Simulation summary

* hexagonal close-packed titanium: DFT-PBE near-Fermi-level density of states (DOS, window half-width ≈ 0.2 eV) 1.106 states/eV per atom, Fermi-surface average of vF 2.685 10⁵ m/s, free-carrier plasma energy averaged over all directions 3.796 eV, ωp (basal plane) 3.759 eV, unscreened plasma frequency along c 3.868 eV, ρ × λ (directional average) 11.76 10⁻¹⁶ Ω m²; vs lab value: plasma energy = 2.52 eV (Drude fit by eye to infrared optical constants)
* AlGaB₄N₆ in Pm, no. 6: DFT-PBEsol atomic volume 7.5 Å³/atom
* ZrWO5 in Pm, -1.5% biaxial strain in the (100) plane: DFT-PBEsol atomic volume 13.3 Å³/atom
* WMoO₆ in P4mm, no. 99, at 3 GPa: DFT-PBEsol (remark: without LO-TO splitting) highest phonon wavenumber at q = 0 (without LO–TO splitting) 1030 cm⁻¹
* Fe₇Co₄Ni₃ in P4mm, no. 99: EAM (force field) bulk modulus K 160 GPa
* AgNi2Sn in Fm-3m: SevenNet-l3i5 (machine-learned potential) C11 125.6 GPa, C12 129.1 GPa, C44 48.41 GPa
* MoReSe₄, free-standing 2D crystal, uniaxial strain of -1.6% in the sheet plane, transverse to the shortest primitive vector: DFT-r2SCAN work function 4.41 eV
* rock-salt boron nitride: MS2 theoretical smallest direct gap 6.365 eV; vs lab value: BN (hexagonal (h-BN), P63/mmc): smallest direct gap = 6.45 eV (film, doped, 300 K, photocurrent excitation spectroscopy)